{"formula": "HoScO3", "sg": "Pnma", "xc": "an optimally tuned hybrid (PBE-based)", "remark": "4f levels left out", "theoretical difference between the minimum direct gap and the fundamental gap with the optimally tuned hybrid functional [eV]": 0.02, "short-range HFX fraction αSR (tuned) [%]": 27.1, "mean-square spread of the Wannier orbital chosen for optimal tuning [Å²]": 1.20}
{"formula": "rhombohedral InGeTe3", "sg": "No. 148", "xc": "DFT-HSE06", "theoretical minimum direct band gap [eV]": 1.10}
{"formula": "triclinic MnFe4Ga", "sg": "No. 2", "xc": "DFT-r2SCAN", "net magnetic moment μ [μ_B/atom]": 2.3}
{"formula": "monoclinic Ni2Ru", "sg": "No. 12", "xc": "DFT-r2SCAN", "formation energy from the elements [eV atom⁻¹]": 0.1}
{"formula": "Fe2O3", "sg": "Ia-3", "xc": "r2SCAN+U", "mean atomic volume [Å³ per atom]": 10, "experimental value": "Fe2O3 (R-3c): volume 10.09 Å³/atom (diffraction)"}
{"formula": "chalcopyrite ZnSnP2", "sg": "I-42d", "xc": "perturbation theory (r2SCAN)", "electronic relative permittivity εel provided to AMSET": 10.5}
{"formula": "monoclinic CuInSeS(010) surface", "sg": "No. 9", "xc": "DFT-r2SCAN", "IP [eV]": 5.1}
{"formula": "monoclinic SrCaCoN2", "sg": "No. 12", "xc": "DFT-r2SCAN", "remark": "without scattering by spins", "lattice thermal conductivity along the a axis at 300 K from the Boltzmann transport equation with r2SCAN [W m-1 K-1]": 5.03, "lattice thermal conductivity along the b axis at 300 K (BTE, r2SCAN) [W m-1 K-1]": 7.15, "κL along c at 300 K (r2SCAN-BTE) [W m-1 K-1]": 5.53, "isotope-pure κph at T = 300 K, averaged over directions (BTE, r2SCAN) [W m-1 K-1]": 6.74, "max. principal κL (300 K, BTE, r2SCAN) [W m-1 K-1]": 8.57}
{"formula": "Magnéli phase V5O9(10-1) surface", "xc": "DFT-r2SCAN", "vacuum work function [eV]": 4.9}
{"formula": "triclinic BaCr2(P2O7)2(010) surface", "sg": "No. 2", "xc": "r2SCAN+U", "IP [eV]": 5.9}
{"formula": "cubic Rb2NaTmCl6", "sg": "No. 225", "xc": "r2SCAN+rVV10", "remark": "4f levels left out", "theoretical band-gap energy [eV]": 5.9}
{"formula": "monoclinic Ti5VC3(001) surface", "sg": "No. 12", "xc": "DFT-r2SCAN", "vacuum work function [eV]": 4.5}
{"formula": "monoclinic C6H2F4", "sg": "No. 14", "xc": "DFT-HSE06", "theoretical minimum direct band gap [eV]": 5.34}
{"formula": "orthorhombic SrYGa3O7", "sg": "No. 35", "xc": "BSE on r2SCAN", "O K-edge linear dichroism [Mb]": 2.25, "energy of the first O K-edge peak below the conduction band minimum (BSE) [eV]": 1.1}
{"formula": "orthorhombic Y2TeSe2", "sg": "No. 71", "xc": "r2SCAN+rVV10", "shear modulus of elasticity [GPa]": 24, "Young's modulus E [GPa]": 61}
{"formula": "rhombohedral CaTi(BO3)2", "sg": "No. 148", "xc": "HSEsol", "theoretical minimum direct band gap [eV]": 5.04, "ρ [g/cm³]": 3.35, "formation energy with respect to competing phases [meV/atom]": 27}
{"formula": "NdMo6S8", "sg": "R-3", "xc": "r2SCAN+rVV10", "largest principal value of ωp [eV]": 2.02, "plasma frequency ratio (largest/intermediate)": 1.78}
{"formula": "tetragonal Rb5CuO2S", "sg": "No. 123", "xc": "Kwant, on bands from HSE06 with spin-orbit coupling", "tunnelling current density under 0.3 V reverse bias [log₁₀ of A/cm²]": -3.4}
{"formula": "pyrite-type MgSe2", "sg": "No. 205", "xc": "DFT-r2SCAN", "mean atomic volume [Å³ per atom]": 23}
{"formula": "trigonal Na2Ge(OH)6", "sg": "No. 147", "xc": "DFT-HSE06", "theoretical band-gap energy [eV]": 6.2}
{"formula": "cubic MgTe", "sg": "No. 216", "xc": "DD-RSH-CAM with spin-orbit coupling", "theoretical band-gap energy [eV]": 3.7, "experimental value": "band gap 3.5 eV (quoted in the Experimental column of Table 1)"}
{"formula": "double perovskite Sr2TbRuO6(001) surface", "xc": "DFT-r2SCAN", "specific surface energy [J/m²]": 1.2}
{"formula": "MgZn2-type LuRe2", "xc": "r2SCAN, for the best-conducting or the mean polarisation", "remark": "above a zero of ε1 at 1.00 eV that is too damped to count", "energy of the first plasmon for the polarisation of highest conductivity or averaged over polarisations [eV]": 19.04}
{"formula": "tetragonal MgCdGe2P4", "sg": "No. 82", "xc": "a thermal average over PBEsol's bands (fitted to HSE06's, with spin-orbit coupling)", "m*h,cond (HSE06 bands) [m_e]": 0.492}